MoV5 [P-3m1] ((0001)-plane biaxial strain: +2.4%) was studied in r²SCAN (remark: without LO-TO splitting), where its highest phonon wavenumber at q = 0 (without LO–TO splitting) equals 288 cm-1.

MnMg4Se2Te3 [Imm2] (lattice fixed to that of Cd4MnSe2Te3) was studied in r²SCAN (remark: without LO-TO splitting), where its highest phonon wavenumber at q = 0 (without LO–TO splitting) equals 287 cm-1.

Within PBEsol, Al2NbZr3C2 [P3m1] (remark: without LO-TO splitting) is found to have a highest phonon wavenumber at q = 0 (without LO–TO splitting) of 600 cm-1.

Within PBEsol, Ge5SSe2Te2 [R3m] ((0001)-plane biaxial strain: +2%) (remark: without LO-TO splitting) is found to have a highest phonon wavenumber at q = 0 (without LO–TO splitting) of 218 cm-1.

Mg2SSe [R-3m] (at 5 GPa) was studied in PBEsol (remark: without LO-TO splitting), where its highest phonon wavenumber at q = 0 (without LO–TO splitting) equals 366 cm-1.

Within r²SCAN, Si2CN4 [Aea2] ((001)-plane biaxial strain: +1%) (remark: without LO-TO splitting) is found to have a highest phonon wavenumber at q = 0 (without LO–TO splitting) of 2301 cm-1.

Within HSE06, ZnV3 [Pm-3n] (remark: without LO-TO splitting) is found to have a highest phonon wavenumber at q = 0 (without LO–TO splitting) of 264 cm-1.

Within PET-MAD-S 1.6+D3(BJ) (machine-learned potential), K5H4I [Immm] (remark: without LO-TO splitting) is found to have a highest phonon wavenumber at q = 0 (without LO–TO splitting) of 712 cm-1.

MoTaSe2Te2 [P3m1] ((0001)-plane biaxial strain: +1.6%) was studied in rVV10 (remark: without LO-TO splitting), where its highest phonon wavenumber at q = 0 (without LO–TO splitting) equals 284 cm-1.

Ni2P [I4/mcm] (at 8 GPa) was studied in HSE06 (remark: without LO-TO splitting), where its highest phonon wavenumber at q = 0 (without LO–TO splitting) equals 458 cm-1.

Within r²SCAN, RhNaCs2I4Br2 [C2/m] (lattice fixed to that of Rb2NaRhI4Br2) (remark: without LO-TO splitting) is found to have a highest phonon wavenumber at q = 0 (without LO–TO splitting) of 233 cm-1.

Within PET-OMat-S (machine-learned potential), Co4CuTa [F-43m] (remark: without LO-TO splitting) is found to have a highest phonon wavenumber at q = 0 (without LO–TO splitting) of 393 cm-1.

Within r²SCAN, Ir5Ni [P4/mmm] (+2% biaxial strain in the (110) plane) (remark: without LO-TO splitting) is found to have a highest phonon wavenumber at q = 0 (without LO–TO splitting) of 228 cm-1.

AlInIr2 [P4/mmm] was studied in MACE-MPA-0 (machine-learned potential) (remark: without LO-TO splitting), where its highest phonon wavenumber at q = 0 (without LO–TO splitting) equals 313 cm-1.

Ni2Sc2Ge [Immm] ((010)-plane biaxial strain: +3%) was studied in PET-OMAD-S (machine-learned potential) (remark: without LO-TO splitting), where its highest phonon wavenumber at q = 0 (without LO–TO splitting) equals 269 cm-1.

alpha-Ta2C ((11-20)-plane biaxial strain: +0.8%) was studied in r²SCAN (remark: without LO-TO splitting), where its highest phonon wavenumber at q = 0 (without LO–TO splitting) equals 655 cm-1.

Within PET-MAD-S 1.6 (machine-learned potential), Al3GaSc2N6 [P3m1] (remark: without LO-TO splitting) is found to have a highest phonon wavenumber at q = 0 (without LO–TO splitting) of 782 cm-1.

Within HSE06, BiInO2 [P63/mmc] ((11-20)-plane biaxial strain: -1.2%) (remark: without LO-TO splitting) is found to have a highest phonon wavenumber at q = 0 (without LO–TO splitting) of 562 cm-1.

Within r2SCAN+rVV10, MoMgSe4 [C2/c] ((010)-plane biaxial strain: -1.5%) (remark: without LO-TO splitting) is found to have a highest phonon wavenumber at q = 0 (without LO–TO splitting) of 330 cm-1.

Sc4P3Se [Pm-3m] was studied in PET-OMAD-S (machine-learned potential) (remark: without LO-TO splitting), where its highest phonon wavenumber at q = 0 (without LO–TO splitting) equals 319 cm-1.

Within r²SCAN, Ga2SrO4 [P21/m] (remark: without LO-TO splitting) is found to have a highest phonon wavenumber at q = 0 (without LO–TO splitting) of 626 cm-1.

Al4SbN3 [P21] was studied in PET-OMAD-S+D3(BJ) (machine-learned potential) (remark: without LO-TO splitting), where its highest phonon wavenumber at q = 0 (without LO–TO splitting) equals 917 cm-1.

Zn3Se2Te [Imm2] ((001)-plane biaxial strain: -1.5%) was studied in r²SCAN (remark: without LO-TO splitting), where its highest phonon wavenumber at q = 0 (without LO–TO splitting) equals 221 cm-1.

Zr2Lu3Sc [P-62m] was studied in SevenNet-l3i5 (machine-learned potential) (remark: without LO-TO splitting), where its highest phonon wavenumber at q = 0 (without LO–TO splitting) equals 106 cm-1.

Within PBEsol+SOC, Rb3ClBr2 [P-3m1] (lattice fixed to that of Cs3ClBr2) (remark: without LO-TO splitting) is found to have a highest phonon wavenumber at q = 0 (without LO–TO splitting) of 110 cm-1.

AgAu5 [P-62m] (under +1.5% shear between [0001] and [11-20]) was studied in r²SCAN (remark: without LO-TO splitting), where its highest phonon wavenumber at q = 0 (without LO–TO splitting) equals 144 cm-1.

cubic GaN was studied in PBEsol (remark: without LO-TO splitting), where its highest phonon wavenumber at q = 0 (without LO–TO splitting) equals 537 cm-1. When GaN (F-43m) is measured, the highest zone-centre phonon is 552 cm⁻¹.

Within HSE06+D3, PbBrI [R-3m] (remark: without LO-TO splitting) is found to have a highest phonon wavenumber at q = 0 (without LO–TO splitting) of 132 cm-1.

Within r²SCAN, RuLiP2O6 [R3] (remark: without LO-TO splitting) is found to have a highest phonon wavenumber at q = 0 (without LO–TO splitting) of 1178 cm-1.

Within MACE-MPA-0+D3(BJ) (machine-learned potential), TiScNO2 [I212121] (remark: without LO-TO splitting) is found to have a highest phonon wavenumber at q = 0 (without LO–TO splitting) of 817 cm-1.

Sn3SeS5 [R3] was studied in HSE06+D3(BJ) (remark: without LO-TO splitting), where its highest phonon wavenumber at q = 0 (without LO–TO splitting) equals 346 cm-1.

Within MACE-MPA-0 (machine-learned potential), NiIr [Pmmn] (remark: without LO-TO splitting) is found to have a highest phonon wavenumber at q = 0 (without LO–TO splitting) of 212 cm-1.